Computed values

ZrNbSi₂ in R3̄m, rhombohedral; PBEsol; density of states within about 0.2 eV of the Fermi level 0.549 states/eV per atom; mean Fermi velocity 3.838 10⁵ m/s; shear modulus (Hill average) 57.47 GPa; Young's modulus (Hill average) 151.6 GPa; elastic constant C11 217.5 GPa; elastic constant C12 78.92 GPa
NbVB in P3m1, trigonal; PBEsol; density of states within about 0.2 eV of the Fermi level 0.753 states/eV per atom; mean Fermi velocity 3.311 10⁵ m/s; Drude plasma energy (mean over directions) 4.478 eV; Drude plasma energy (in the basal plane) 4.905 eV; Drude plasma energy (along c) 3.469 eV; resistivity times mean free path, ρλ (mean over directions) 9.038 10⁻¹⁶ Ω m²
RuTi2C2N in P-3m1, on the lattice of HfTi2C2N; PBEsol; density of states within about 0.2 eV of the Fermi level 0.774 states/eV per atom; Drude plasma energy (mean over directions) 3.336 eV; Drude plasma energy (in the basal plane) 2.635 eV; Drude plasma energy (along c) 4.415 eV; resistivity times mean free path, ρλ (mean over directions) 11.80 10⁻¹⁶ Ω m²; resistivity times mean free path, ρλ (in the basal plane) 18.80 10⁻¹⁶ Ω m²
ordered AlAs₀.₅P₀.₅ in R3̄m, rhombohedral; PBE; density of states within about 0.2 eV of the Fermi level 0.326 states/eV per atom; mean Fermi velocity 7.137 10⁵ m/s
TaGe₃ in I4/mmm, tetragonal; PBE; density of states within about 0.2 eV of the Fermi level 0.684 states/eV per atom; mean Fermi velocity 5.554 10⁵ m/s
Mo₂ZrCN₂ in P3m1, trigonal, on the lattice of Hf2ZrCN2; PBE; density of states within about 0.2 eV of the Fermi level 0.663 states/eV per atom
WVGe2Si2 in P4/mmm; PBE+SOC; density of states within about 0.2 eV of the Fermi level 0.320 states/eV per atom
SrSi in Cmcm, orthorhombic; PBEsol; density of states within about 0.2 eV of the Fermi level 0.388 states/eV per atom; mean Fermi velocity 3.822 10⁵ m/s; Drude plasma energy (mean over directions) 2.554 eV; resistivity times mean free path, ρλ (mean over directions) 34.20 10⁻¹⁶ Ω m²
BaAl₄ in I4/mmm, tetragonal; RPBE; density of states within about 0.2 eV of the Fermi level 0.266 states/eV per atom
TiAl₂ in P3̄m1, trigonal; PBEsol; density of states within about 0.2 eV of the Fermi level 0.935 states/eV per atom; mean Fermi velocity 3.906 10⁵ m/s; Drude plasma energy (mean over directions) 5.444 eV; Drude plasma energy (in the basal plane) 5.804 eV; Drude plasma energy (along c) 4.643 eV; resistivity times mean free path, ρλ (mean over directions) 7.727 10⁻¹⁶ Ω m²
B2 RhAl in Pm-3m; LDA; density of states within about 0.2 eV of the Fermi level 0.272 states/eV per atom; mean Fermi velocity 5.138 10⁵ m/s; shear modulus (Hill average) 103.6 GPa; Young's modulus (Hill average) 269.8 GPa; elastic constant C11 332.5 GPa; elastic constant C12 173.7 GPa
TaAs in P6̄2m, hexagonal; PBE; density of states within about 0.2 eV of the Fermi level 0.371 states/eV per atom
CsCl-type MgAu, -2.4% uniaxial strain along [001]; r2SCAN; density of states within about 0.2 eV of the Fermi level 0.263 states/eV per atom; mean Fermi velocity 13.73 10⁵ m/s; Drude plasma energy (mean over directions) 9.009 eV; Drude plasma energy (in the basal plane) 9.031 eV; Drude plasma energy (along c) 8.964 eV; resistivity times mean free path, ρλ (mean over directions) 8.766 10⁻¹⁶ Ω m²
BaMg₄ in I4/mmm, tetragonal; r2SCAN; density of states within about 0.2 eV of the Fermi level 0.770 states/eV per atom
In2PAs in R-3m; WC; density of states within about 0.2 eV of the Fermi level 0.529 states/eV per atom; mean Fermi velocity 7.167 10⁵ m/s
AuAg₂Cd in P3̄m1, trigonal, on the lattice of AuAg2In; PBEsol+SOC; density of states within about 0.2 eV of the Fermi level 0.311 states/eV per atom; mean Fermi velocity 10.23 10⁵ m/s
AgNi in P3̄m1, trigonal; LDA; density of states within about 0.2 eV of the Fermi level 1.173 states/eV per atom; mean Fermi velocity 2.473 10⁵ m/s; spin polarisation near the Fermi level -67.73 %; largest spin moment on one atom 0.554 μB
LuRu2Si2 in I4/mmm; LDA; density of states within about 0.2 eV of the Fermi level 0.503 states/eV per atom
Li2IrGa in F-43m; LDA; density of states within about 0.2 eV of the Fermi level 0.278 states/eV per atom; mean Fermi velocity 8.606 10⁵ m/s
Pt₂Si in I4/mmm, tetragonal, at 8 GPa; r2SCAN; density of states within about 0.2 eV of the Fermi level 0.235 states/eV per atom; mean Fermi velocity 11.03 10⁵ m/s; Drude plasma energy (mean over directions) 7.483 eV; Drude plasma energy (in the basal plane) 6.254 eV; Drude plasma energy (along c) 9.474 eV; resistivity times mean free path, ρλ (mean over directions) 10.67 10⁻¹⁶ Ω m²
WMoCV in P3m1, trigonal; PBE; density of states within about 0.2 eV of the Fermi level 1.007 states/eV per atom; mean Fermi velocity 2.593 10⁵ m/s
MgZnSn in F-43m; LDA; density of states within about 0.2 eV of the Fermi level 0.225 states/eV per atom; mean Fermi velocity 9.071 10⁵ m/s; shear modulus (Hill average) 27.67 GPa; Young's modulus (Hill average) 72.10 GPa; elastic constant C11 92.40 GPa; elastic constant C12 45.22 GPa
TiVSi2 in P4/mmm; r2SCAN; density of states within about 0.2 eV of the Fermi level 0.731 states/eV per atom; mean Fermi velocity 3.046 10⁵ m/s
HfRuNiSi₂ in I4̄m2, tetragonal; PBEsol; density of states within about 0.2 eV of the Fermi level 0.449 states/eV per atom; shear modulus (Hill average) 96.49 GPa; Young's modulus (Hill average) 249.9 GPa; elastic constant C11 297.6 GPa; elastic constant C12 155.8 GPa; elastic constant C13 142.3 GPa
LaAl2As2 in P-3m1; PBEsol; density of states within about 0.2 eV of the Fermi level 0.586 states/eV per atom; Drude plasma energy (mean over directions) 5.152 eV; Drude plasma energy (in the basal plane) 5.548 eV; Drude plasma energy (along c) 4.252 eV; resistivity times mean free path, ρλ (mean over directions) 11.75 10⁻¹⁶ Ω m²; resistivity times mean free path, ρλ (in the basal plane) 10.04 10⁻¹⁶ Ω m²
HfTi₂C₂N in P3̄m1, trigonal; PBE; density of states within about 0.2 eV of the Fermi level 0.238 states/eV per atom
RuMo in R3̄m, rhombohedral; PBE; density of states within about 0.2 eV of the Fermi level 1.000 states/eV per atom; mean Fermi velocity 5.699 10⁵ m/s; Drude plasma energy (mean over directions) 8.758 eV; Drude plasma energy (in the basal plane) 9.290 eV; Drude plasma energy (along c) 7.583 eV; resistivity times mean free path, ρλ (mean over directions) 4.648 10⁻¹⁶ Ω m²
B2 RhMg; PBE (remark: doubtful); density of states within about 0.2 eV of the Fermi level 0.687 states/eV per atom; mean Fermi velocity 5.541 10⁵ m/s
RuO₂ in P4₂/mnm, tetragonal, -1.5% biaxial strain in the (001) plane; PBEsol; density of states within about 0.2 eV of the Fermi level 0.527 states/eV per atom; Drude plasma energy (mean over directions) 3.614 eV; Drude plasma energy (in the basal plane) 3.641 eV; Drude plasma energy (along c) 3.559 eV; resistivity times mean free path, ρλ (mean over directions) 12.06 10⁻¹⁶ Ω m²; resistivity times mean free path, ρλ (in the basal plane) 12.24 10⁻¹⁶ Ω m² [expt.: unstrained RuO2 (P42/mnm): plasma energy = 5.22 eV (Drude term of Drude-Lorentz fit, bulk), plasma energy = 3.16 eV (in the basal plane, reflectivity)]
nickeline (NiAs) in P63/mmc; LDA; density of states within about 0.2 eV of the Fermi level 0.546 states/eV per atom
ordered WGe₀.₅Si₀.₅ in P6̄m2, hexagonal; PBEsol; density of states within about 0.2 eV of the Fermi level 0.326 states/eV per atom; mean Fermi velocity 4.553 10⁵ m/s; shear modulus (Hill average) 116.4 GPa; Young's modulus (Hill average) 297.7 GPa; elastic constant C11 298.5 GPa; elastic constant C12 139.9 GPa
VNbCN in R3m, rhombohedral; PBEsol; density of states within about 0.2 eV of the Fermi level 0.424 states/eV per atom; mean Fermi velocity 4.659 10⁵ m/s; Drude plasma energy (mean over directions) 5.198 eV; Drude plasma energy (in the basal plane) 5.711 eV; Drude plasma energy (along c) 3.979 eV; resistivity times mean free path, ρλ (mean over directions) 9.273 10⁻¹⁶ Ω m²